## Cu2PdSc2 (space group I4/mmm)
vdW-DF results
D(E) averaged from about 0.2 eV below to about 0.2 eV above EF: 0.471 states/eV per atom

## HfInRhRu (space group F-43m)
r²SCAN results
lattice constant a: 6.415 Å
density: 12.51 g/cm³
average nearest-neighbour interatomic distance: 2.778 Å

## NaPoRb (space group P4/nmm)
GGA-PBEsol results
elastic tensor component C33: 23.81 GPa
elastic tensor component C44: 6.69 GPa
median optical excitation energy: 4.037 eV
isotropic Poisson ratio (VRH): 0.286
polycrystalline longitudinal sound velocity: 2.400 km/s
aggregate shear-wave velocity VS: 1.314 km/s

## C6H28N6S6Pb2 (space group P-1)
LDA results
heat of formation: -0.4 eV atom⁻¹

## cotunnite (plumbous chloride) (space group Pnma), +1.5% [010]/[100] shear strain
r²SCAN results
lowest Γ-point phonon frequency excluding acoustic modes (imaginary reported as negative): 24.54 1/cm
average high-frequency dielectric constant: 4.556
mean long-wavelength refractive index: 2.134
experiment: unstrained PbCl2 (Pnma): electronic permittivity 4.5 (square of refractive index), refractive index 2.217 (293 K)

## Al5As2NP2 (space group R3m)
HSE results
cell volume per atom: 19 Å^3/atom

## Fe3Mn2Pt3 (space group R3m)
r²SCAN results
heat of formation: -0.2 eV atom⁻¹

## Mg2Pb3S2Se3 (space group Imm2), uniaxial strain ε = -1.5% along [100]
HSE results
calculated Eg (direct): 1.351 eV
strain energy Es: 1.436 meV atom⁻¹
uniaxial stress (+ tensile, − compressive): -1.210 GPa

## Cu6O8Zn (space group Fm-3m), uniaxial strain ε = -0.5% along [111]
OFR2 results
D(E) averaged from about 0.4 eV below to about 0.4 eV above EF: 0.464 states/eV per atom

## GeRh4TiZn2 (space group P4/mmm), P4/mmm-type order, 33% pairs of dissimilar atoms
SevenNet-l3i5 (machine-learned potential) results
relative energy taking the P4/mmm atomic ordering with 100% unlike-species pairs as zero: -2.872 meV atom⁻¹

## Mn2P (space group P63/mmc)
TM results
cell volume per atom: 11 Å^3/atom
experiment: Mn2P (P-62m): volume 12.26 Å³/atom (diffraction)

## NiInSn (space group P4mm), at 4 GPa
AM05 results
remark: doubtful
D(E) averaged from about 0.2 eV below to about 0.2 eV above EF: 0.380 states/eV per atom

## PtCd4 (space group Ccce)
HSE results
calculated electronic band gap: 0.0 eV

## Mn4SiV3 (space group R-3m), uniaxial strain ε = +2% along [1-100]
MVS results
remark: doubtful
magnetic moment per atom: 0.5 μ_B/atom

## Bi3Ga4Sb (space group I4mm), at the lattice parameters of In4Bi3Sb
GGA-PBEsol results
remark: doubtful
D(E) averaged from about 0.2 eV below to about 0.2 eV above EF: 0.367 states/eV per atom

## F (space group Cmce)
r2SCAN+D3(BJ) results
density: 2.458 g/cm³
experiment: F2 (solid): density 1.9 g/cm³

## C8H8I4 (space group P2_1/c)
HSEsol+SOC results
calculated electronic band gap: 3.5 eV

## zirconium dodecaboride (space group Fm-3m), +2% (001) biaxial strain, out-of-plane dimension fixed
OFR2 results
D(E) averaged from about 0.4 eV below to about 0.4 eV above EF: 0.105 states/eV per atom
strain energy Es: 10.33 meV atom⁻¹
mean in-plane normal stress in the tension-positive convention: 10.56 GPa

## Ni3Sn-type InTi3
AM05 results
D(E) averaged from about 0.2 eV below to about 0.2 eV above EF: 0.995 states/eV per atom

## TiNb2NiCu6 (space group P4mm)
r²SCAN results
lattice constant a: 2.944 Å
lattice constant c: 15.28 Å
density: 8.447 g/cm³
average nearest-neighbour interatomic distance: 2.508 Å

## S2Te4Zr3 (space group P3m1)
rev-vdW-DF2 results
heat of formation: -1.2 eV atom⁻¹

## As4Ga3Sb (space group P3m1)
LDA results
heat of formation: -0.1 eV atom⁻¹

## C2Cl2FNS (space group P2_12_12_1), (001) in-plane biaxial strain of +3.6%
rVV10 results
cell volume per atom: 20 Å^3/atom
experiment: unstrained C2Cl2FNS (P212121): volume 20.56 Å³/atom (193 K, diffraction)

## diiron carbide (space group I4/mcm), under 4 GPa
BLYP results
magnetic moment per atom: 1.1 μ_B/atom
experiment: Fe2C (ε) at ambient pressure: saturation moment per atom 1.15 μB

## PtZn2Ge (space group P63/mmc), -3% biaxial strain in the (0001) plane
MGGAC results
D(E) averaged from about 0.2 eV below to about 0.2 eV above EF: 0.227 states/eV per atom

## Sc2MnIr3 (space group P-3m1)
GGA-PBEsol results
cell volume per atom: 15 Å^3/atom

## Pd8SSe7 (space group P1), under 1.5 GPa
GGA-PBEsol results
remark: doubtful: the average over energy may be far from the value at the Fermi level itself, and can even change the other way
D(E) averaged from about 0.4 eV below to about 0.4 eV above EF: 0.356 states/eV per atom

## KNbO3 (space group P4mm), +3.6% shear strain between [110] and [001]
WC results
remark: doubtful
mh* (harmonic average over directions): 1.506 mₑ

## Lu6Cu2ZnAg3 (space group I4mm)
GGA-PBEsol results
remark: without LO-TO splitting
ω_max(Γ): 135 1/cm

## scandium disilicide (space group Cmcm)
sX-LDA results
D(E) averaged from about 0.2 eV below to about 0.2 eV above EF: 0.342 states/eV per atom

## TiSn3SSe7 (space group P3m1), at 2 GPa
SCAN+rVV10 results
calculated Eg (direct): 0.516 eV

## Pb5SO8 (space group P21/c), -1% biaxial strain in the (001) plane
HSEsol+SOC results
calculated Eg (direct): 3.142 eV